trigonal MgCdZn$_4$Te$_6$ (magnesium cadmium zinc telluride) in P3m1 was studied in DD-r2SCANH, where its calculated lowest direct band-gap energy E$_{dir}$ equals 2.087 eV.
monoclinic Pb₃STeSe in C2/m (-1.2% (100) biaxial strain) was studied in MACE-MPA-0 (machine-learned potential), where its cell volume per atom equals 30.7 Å³/atom.
orthorhombic intermetallic Zr$_2$Pt$_3$ in Cmcm was studied in SOGGA, where its ΔE$_f$ equals -1.03 eV atom⁻¹.
Within DD-r2SCANH, monoclinic C$_5$H$_8$F$_4$N$_2$O in C2/c ((001)-plane biaxial strain: +1.5%, cell clamped out of plane) is found to have a calculated lowest direct band-gap energy E$_{dir}$ of 9.504 eV.
Within r²SCAN, Zr5Tl in Amm2 is found to have a ΔE$_f$ of -0.03 eV atom⁻¹.
Within LDA+U, BaNiO₂ in P3₁21 (120° spin structure) is found to have a magnetic moment of 0.00 μB/atom.
hexagonal ordered TaW$_{0.5}$Mo$_{0.5}$Se$_4$ in P-6m2 (+1.6% uniaxial deformation along [11-20], cell otherwise fixed) was studied in r2SCAN+D3(BJ), where its density of states N(E) averaged over approximately E$_F$ ± 0.4 eV equals 0.352 states/eV per atom, its E$_{strain}$ equals 2.849 meV/atom and its σ (uniaxial, tension positive) equals 2.725 GPa.
Within r2SCAN+D3(BJ), orthorhombic HgBr$_2$ (mercury dibromide) in Cmc2$_1$ (remark: doubtful) is found to have a hole conductivity effective mass (directional harmonic mean) of 1.333 m_0.
Within optPBE-vdW, monoclinic intermetallic TiAu$_2$Ag$_6$ in C2/m (remark: doubtful: it includes the strain energy of another functional's geometry) is found to have a ΔE$_f$ of -0.03 eV atom⁻¹.
hexagonal BaGe$_3$O$_4$ in P-62c (+1.6% (10-10) biaxial strain) was studied in GGA-PBEsol, where its hole conductivity effective mass (directional harmonic mean) equals 0.832 m_0, its E$_{strain}$ equals 2.357 meV/atom and its mean in-plane normal stress in the tension-positive convention equals 1.471 GPa.
RuCo3GeSi3 in R3 was studied in GGA-PBEsol, where its ΔE$_f$ equals -0.57 eV atom⁻¹.
Within LDA, COS in R3m (at 2 GPa) is found to have a frequency of the lowest Γ-point optical mode (negative values denote imaginary frequencies) of 152.1 cm^-1.
trigonal intermetallic Co$_3$NiGa$_2$ in P-3m1 was studied in r²SCAN, where its density equals 9.146 g cm⁻³, its mean nearest-neighbour (NN) spacing equals 2.423 Å, its cell length a equals 3.990 Å, its lattice parameter c equals 4.937 Å and its mean Co-site bond distance (CN = 14) equals 2.614 Å.
fluorite-type PtSn$_2$ (strained +6.75% in shear between [110] and [001]) was studied in HSE, where its density of states N(E) averaged over approximately E$_F$ ± 0.2 eV equals 0.289 states/eV per atom, its average band velocity magnitude at E$_F$ equals 9.810 10⁵ m/s, its E$_{strain}$ equals 11.75 meV/atom and its shear stress σ$_s$ equals 2.483 GPa.
In the lab, CoGe (P213) shows a band gap of 0 eV (metallic, no gap). hexagonal CoGe (cobalt monogermanide) in P6$_3$/mmc (input structure: wurtzite (B4)) was studied in r2SCAN+rVV10, where its calculated E$_{gap}$ equals 0.00 eV.
Within rVV10, monoclinic C$_{14}$H$_{18}$Au$_2$Cl$_4$N$_2$ in C2/m is found to have a ΔE$_f$ of -0.22 eV atom⁻¹.
Nb6MoOs in Pmmm was studied in MACE-MPA-0 (machine-learned potential), where its cell volume per atom equals 17.3 Å³/atom.
trigonal B$_2$C$_8$HgN$_8$ in P-3m1 was studied in r2SCAN+rVV10 (remark: doubtful), where its hole conductivity effective mass (directional harmonic mean) equals 3.714 m_0.
Within MACE-MPA-0 (machine-learned potential), hexagonal intermetallic Pd$_4$Co$_5$Ni in P-6m2 is found to have a cell volume per atom of 12.9 Å³/atom.
Within GGA-PBEsol, orthorhombic AsPS$_4$Sc$_8$ in Amm2 is found to have a density of states N(E) averaged over approximately E$_F$ ± 0.4 eV of 0.586 states/eV per atom.
Experimentally, Hf5Ga3 (P63/mcm) has a volume of 19.48 Å³/atom (diffraction). hexagonal intermetallic Hf$_5$Ga$_3$ in P6$_3$/mcm was studied in r²SCAN, where its cell volume per atom equals 19.4 Å³/atom.
Within HSE, tetragonal intermetallic V$_2$Al in I4/mmm is found to have a cell volume per atom of 13.9 Å³/atom.
tetragonal CsNa$_2$SbSe$_4$ in I-42m was studied in MACE-MPA-0 (machine-learned potential), where its ΔE$_f$ equals -0.81 eV atom⁻¹.
Zr2PdZn in Fm-3m was studied in rev-vdW-DF2, where its cell volume per atom equals 18.7 Å³/atom.
rhombohedral AlBGa$_3$Sb$_5$ in R3m was studied in LDA, where its density of states N(E) averaged over approximately E$_F$ ± 0.2 eV equals 0.034 states/eV per atom.
monoclinic CoAl$_2$Si$_2$ (cobalt aluminum silicide) in C2/m was studied in SCAN (remark: doubtful: it includes the strain energy of another functional's geometry), where its ΔE$_f$ equals -0.25 eV atom⁻¹.
tetragonal intermetallic NbMoCo$_6$ in P4/mmm was studied in PBEsol+DMFT, where its largest persistent d-electron local moment in the paramagnet equals 0.541 μ_B, its maximum equal-time d-shell moment equals 1.761 μ_B and its quasiparticle mass enhancement 1/Z equals 1.695.
rhombohedral ordered Sr$_2$PCl$_{0.5}$I$_{0.5}$ in R-3m was studied in r²SCAN, where its electron effective mass m* equals 0.46 m_0.
Within PBEsol+SOC, orthorhombic intermetallic RhFe$_3$ in Pmmn (remark: doubtful) is found to have a density of states N(E) averaged over approximately E$_F$ ± 0.2 eV of 1.384 states/eV per atom and a largest on-site spin moment of 0.001 μ_B.
tetragonal Br$_2$Cl$_4$K$_2$Mn in I4/mmm (under uniaxial strain of -1.2% in the [001] direction) was studied in GW (G₀W₀@r2SCAN), where its calculated E$_{gap}$ equals 2.67 eV.
Measurements on HgSe (tiemannite, F-43m) at ambient pressure find a density of 8.266 g/cm³. rock salt mercury(II) selenide in Fm-3m (P = 6 GPa) was studied in r²SCAN, where its cell length a equals 5.609 Å, its density equals 10.52 g cm⁻³, its mean nearest-neighbour (NN) spacing equals 2.804 Å, its smallest first-neighbour distance of selenium equals 2.804 Å, its longest center-to-vertex distance in the Se coordination polyhedron equals 2.804 Å and its ΔV/V$_0$ equals -7.184 %.
Ag2MnCl4 in I-4 was studied in sX-LDA, where its electron effective mass m* equals 0.40 m_0.